DFT (r2SCAN) run on KIrO₃ (Cmcm) finished: volume = 13 A^3/atom
rev-vdW-DF2 run on NaAsSeS (Cc) finished: volume = 24 A^3/atom
DFT (PBE) run on HoAl₄ (Imma) finished: volume = 19 A^3/atom
r2SCAN+D4 run on SbAsF8 (P21/m) finished: volume = 15 A^3/atom; vs lab value: volume = 15.48 Å³/atom (diffraction)
DFT (PBE) run on Sr₂PtBi (Cmcm) finished: volume = 33 A^3/atom
r2SCAN+rVV10 run on K₂FeScO₄ (I4̄) finished: volume = 16 A^3/atom
DFT (r2SCAN) run on CrNiP2 (P63/mmc) finished: volume = 13 A^3/atom
DFT (r2SCAN) run on LiAlS₂ (P2₁2₁2₁) finished: volume = 20 A^3/atom